GFN1-xTB (tight binding) gives a two-dimensional structure of MoS$_2$ (uniaxial strain ε$_{yy}$ = -0.8%, y in-plane and ⊥ shortest lattice vector) (remark: without LO-TO splitting) a highest zone-center phonon of 411 cm-1. DFT-LDA predicts that TiSnS$_4$ (#156) (remark: doubtful: the gap is so narrow that the bands may be inverted) has a hole mass (harmonic mean over directions) of 0.700 m_e. GGA-PBEsol predicts that Mg$_2$TiSnO$_6$ (#146) (-3.6% equibiaxial strain in (10-10), other strain components zero) has a computed band gap of 3.28 eV. PBE0 gives tetragonal Cu1 K1 N2 Ti1 (P-4m2) (+0.5% (001) biaxial strain) a computed smallest direct gap of 3.072 eV. GGA-PBEsol predicts that La$_2$CoNi (#160) (pressure: 4 GPa) has a density of states within about 0.2 eV of the Fermi level of 1.211 states/eV per atom. PET-OMAD-S (machine-learned potential) gives Bi5As3 (R3m) a formation energy of 0.02 eV/atom. r²SCAN predicts that Sr$_3$Sn$_2$O$_7$ (#63) has a volume of 14.3 Å³/atom. Experimentally, Sr3Sn2O7 (Cmcm) has a volume of 14.12 Å³/atom (diffraction). GGA-PBE predicts that HfTiO4 (P2/c) (+1% uniaxial strain along [001], other dimensions held) has an energy relative to the unstrained cell of 1.034 meV/atom and a uniaxial stress, positive in tension of 3.228 GPa. DFT-LDA predicts that RhIrAl$_2$ (#123) has a volume of 13.0 Å³/atom. HSE06@PBE predicts that GeF$_2$ (#62) has a computed smallest direct gap of 5.369 eV. MACE-MPA-0 (machine-learned potential) predicts that MgZr$_2$N$_3$Cl (#123) has a bulk modulus of 151 GPa. r²SCAN predicts that hexagonal-diamond Ge (#194) (+1.5% (0001) biaxial strain) has a volume of 23.5 Å³/atom. Experiment gives unstrained Ge (Fd-3m) a volume of 22.64 Å³/atom (298 K, diffraction). rev-vdW-DF2 gives Ge4SSe3 (Pm) an electron effective mass of 0.24 m_e. PBE+U gives V$_2$S$_2$O$_{11}$ (#15) a largest spin moment on one atom of 0.000 μB. PET-MAD-S 1.6 (machine-learned potential) predicts that In$_4$GaAlN$_6$ (#156) (remark: without LO-TO splitting) has a highest zone-center phonon of 775 cm-1. GGA-PBE gives Mn$_2$SeTe (#10) a largest spin moment on one atom of 4.066 μB. HSE06@PBE gives MgCd$_3$Se$_4$ (#38) (uniaxial [100] strain of +3%) a computed band gap of 1.59 eV. GGA-PBE gives AgInCr$_2$O$_8$ (#82) (-0.8% (001) biaxial strain) (remark: doubtful) a lattice constant a of 4.920 Å, a lattice constant c of 11.78 Å, a density of 5.296 g/cm³, a mean distance to the nearest neighbour of 1.784 Å, a shortest distance from Ag to its first shell of neighbours of 2.396 Å and a longest distance from Ag to its first shell of neighbours of 2.541 Å. r²SCAN gives Pt a volume of 15.3 Å³/atom. Experimentally, it has a volume of 15.08 Å³/atom (diffraction). HSE gives In$_5$Cl$_9$ (#167) (+1.2% (0001) biaxial strain) a computed smallest direct gap of 3.672 eV. GGA-PBE gives rock-salt CaS (Fm-3m) (+2% uniaxial strain along [001]) a lowest optical phonon at the zone centre (negative if imaginary) of 182.3 cm⁻¹, a mean electronic relative permittivity of 4.963, a long-wavelength refractive index (mean over directions) of 2.228 and a birefringence (extraordinary less ordinary index) of -0.011. rev-vdW-DF2 predicts that WMoSSe$_3$ (#156) has a volume of 19.8 Å³/atom. HSE gives a two-dimensional structure of InGaSe$_2$ a computed band gap of 2.59 eV. revPBE gives Ni$_3$AgCu$_2$Ge$_2$ (#25) a density of states within about 0.2 eV of the Fermi level of 0.707 states/eV per atom.